DFT results

telluronevskite (Bi3TeSe2) [P-3m1] was studied in DFT-HSE06, where its cell volume per atom equals 33.0 A^3/atom.
Within r²SCAN+rVV10, orthorhombic Ba5In2I2 [Cmce] is found to have a cell volume per atom of 43.7 A^3/atom.
cubic ZrTaTc2 [Fm-3m] was studied in DFT-r2SCAN, where its cell volume per atom equals 16.7 A^3/atom.
orthorhombic Ba2CdAs2 [Cmc2_1] was studied in r²SCAN+rVV10, where its cell volume per atom equals 32.2 A^3/atom. In the lab, it shows a volume of 32.18 Å³/atom (150 K, diffraction).
triclinic NaSb5O8 [P-1] was studied in DFT-HSE06, where its cell volume per atom equals 18.0 A^3/atom. As measured, it has a volume of 16.66 Å³/atom (diffraction).
Within r²SCAN+rVV10, MgAl10O16 [R3m] is found to have a cell volume per atom of 9.2 A^3/atom.
Ba7Sr8Ge(O2)16 [P1] was studied in DFT-r2SCAN, where its cell volume per atom equals 15.7 A^3/atom.
Within r²SCAN+rVV10, monoclinic La2AlGe2 [C2/c] is found to have a cell volume per atom of 24.3 A^3/atom.
tetragonal Ga4SnSb2Se [I-42m] was studied in DFT-r2SCAN, where its cell volume per atom equals 27.9 A^3/atom.
Within DFT-HSE06, tetragonal MgB2C2 [I4/mcm] is found to have a cell volume per atom of 9.1 A^3/atom.
hexagonal Sc5Ru3 [P6_3/mcm] was studied in DFT-PBEsol, where its cell volume per atom equals 18.3 A^3/atom.
Sc6SbSe5 [C2/m] was studied in r²SCAN+rVV10, where its cell volume per atom equals 21.0 A^3/atom.